Computed values

Compound  Space group  Case  lab value  Functional  Remark  Result
PtCuOSe  R3m  -1% biaxial strain in the (10-10) plane  -  PET-OMAD-S (machine-learned potential)  -  cell volume per atom 13.9 Å³ per atom
ZrHf5N6  P-6m2, No. 187  pressurized to 8 GPa  -  DFT (PBEsol)  -  cell volume per atom 11.2 Å³ per atom
AlAg2Co  P3m1, No. 156  -  -  DFT (PBEsol)  doubtful  net magnetization 0.27 μB/atom
Al3GaAs4  Amm2, No. 38  under biaxial strain of -2.4% in the (100) plane  unstrained Ga0.25Al0.75As (alloy, F-43m): smallest direct gap = 2.42 eV (300 K, Schottky barrier photoresponse)  HSE06@PBE  -  calculated minimum direct energy gap 1.653 eV
2H-tungsten diselenide  P63/mmc, No. 194  under biaxial strain of +2% in the (0001) plane  -  PET-OMat-S+D3(BJ) (machine-learned potential)  -  strain energy E_s 10.73 meV/atom; average in-plane stress (σ_xx + σ_yy)/2 (tensile > 0) 4.183 GPa
molybdenum disulfide (MoS2)  -  ultrathin sheet  -  HSE06@PBE  -  calculated energy band gap 2.39 eV
zirconium diselenide (ZrSe2)  -  ultrathin sheet  -  HSE06 hybrid DFT  -  calculated energy band gap 1.06 eV
GdYN2  P-6m2  at 15 GPa  -  HSEsol  -  net magnetization 1.75 μB/atom
Ga4InAs5  Imm2, No. 44  -  -  DFT (PBE)  -  maximum distance from In to its first-shell neighbors 2.661 Å
manganese phosphorus trisulfide (MnPS3)  C2/m, No. 12  -  -  SCAN  not the ground state  net magnetization 1.00 μB/atom
ReMoSSe3  P3m1, No. 156  pressurized to 1 GPa  -  PBE+D3(BJ)  -  volume change -1.982 %
CuNa3O2  Ibam, No. 72  under biaxial strain of -0.8% in the (001) plane  -  DFT (PBEsol)  -  strain energy E_s 0.895 meV/atom; average in-plane stress (σ_xx + σ_yy)/2 (tensile > 0) -1.042 GPa
NaSbSeTe  P3m1, No. 156  -  -  PET-OMat-S (machine-learned potential)  doubtful: it relaxed to a cell whose proportions differ from the given one's by over 8%  elastic constant C11 29.98 GPa; elastic constant C12 35.50 GPa; elastic constant C13 13.10 GPa; elastic constant C33 16.88 GPa; elastic constant C44 5.07 GPa
Zn6PbS7  R3m, No. 160  -  -  PET-OMat-S (machine-learned potential)  -  ΔH_f -0.73 eV atom⁻¹
BaCaZr2O6  Amm2  -  -  r2SCAN meta-GGA  doubtful  hole effective mass (harmonic mean over directions) 1.804 mₑ
SnHf2SiO8  I-4m2, No. 119  -  -  MACE-MPA-0 (machine-learned potential)  without LO-TO splitting  ω_max(Γ) 918 1/cm
M-yttrium tantalate  -  -  -  DFT (PBEsol)  -  E − E(P-4m2) -195.6 meV/atom
rh-indium oxide  -  ε_[0001] = +1.5%, uniaxial  unstrained In2O3 (R-3c): volume = 12.61 Å³/atom (diffraction)  DFT (PBEsol)  -  cell volume per atom 12.8 Å³ per atom
MoSnS4  P-6m2  -  -  HSE03  -  calculated minimum direct energy gap 1.327 eV
delafossite AgAlO2  R-3m  -  highest zone-centre phonon = 711 cm⁻¹ (3-layer polytype, powder, Raman)  PET-OMat-S (machine-learned potential)  without LO-TO splitting  ω_max(Γ) 666 1/cm
antiperovskite Fe3MnN  -  ε_[110] = -1%, uniaxial  -  revPBE  -  electronic DOS in a window of about ±0.2 eV centered on the Fermi energy 1.141 states/eV per atom; spin polarisation near the Fermi level -9.43 %; maximum site-projected spin moment 3.393 μB
NbVC  P4/nmm  -  -  DFT-LDA  -  calculated energy band gap 0.00 eV
HgCdTe2  P3m1, No. 156  (0001)-plane biaxial strain: +1.5%, cell clamped out of plane  -  DFT (PBEsol)  -  lowest optical phonon frequency at Γ (imaginary shown as negative) 22.54 1/cm
magnesium silicon phosphide (MgSiP2)  P3m1, No. 156  -  -  r2SCAN meta-GGA  -  lowest optical phonon frequency at Γ (imaginary shown as negative) 86.07 1/cm
w-BN  P63mc  +1.5% biaxial strain in the (0001) plane  -  non-SCC DFTB (tight binding)  -  electron effective mass m* 0.72 mₑ
Nb2Hf3CN4  R-3m, No. 166  +1.8% [1-100]/[0001] shear strain  -  DFT (PBEsol)  -  calculated energy band gap 0.00 eV
TaSi  Fm-3m, No. 225  -  -  RPBE  -  electronic DOS in a window of about ±0.2 eV centered on the Fermi energy 0.596 states/eV per atom; Fermi velocity averaged over the Fermi surface 6.397 10⁵ m/s
NiPdGe2  Pmn21, No. 31  under biaxial strain of +0.75% in the (001) plane  -  DFT (PBEsol)  -  cell volume per atom 14.6 Å³ per atom
NbKS3  R3m, No. 160  -  -  r2SCAN meta-GGA  -  hole effective mass (harmonic mean over directions) 0.664 mₑ; elastic constant C11 88.03 GPa; elastic constant C12 37.55 GPa; elastic constant C13 27.11 GPa; elastic constant C33 71.56 GPa
MnCrO4  Cmmm, No. 65  -  Mn0.5Cr0.5O2 (alloy, orthorhombically distorted rutile, CaCl2 type, Pnnm): saturation moment per atom = 0.107 μB  HSE06 hybrid DFT  -  net magnetization 0.17 μB/atom
TiHg2O4  I4/mmm, No. 139  -  -  PW91  -  electronic DOS in a window of about ±0.2 eV centered on the Fermi energy 0.049 states/eV per atom
Mn4Pd3Pt2Fe3  P2/m, No. 10  -  -  DFT (PBEsol)  not the ground state  electronic DOS in a window of about ±0.4 eV centered on the Fermi energy 1.115 states/eV per atom; spin polarisation near the Fermi level -14.23 %; maximum site-projected spin moment 3.265 μB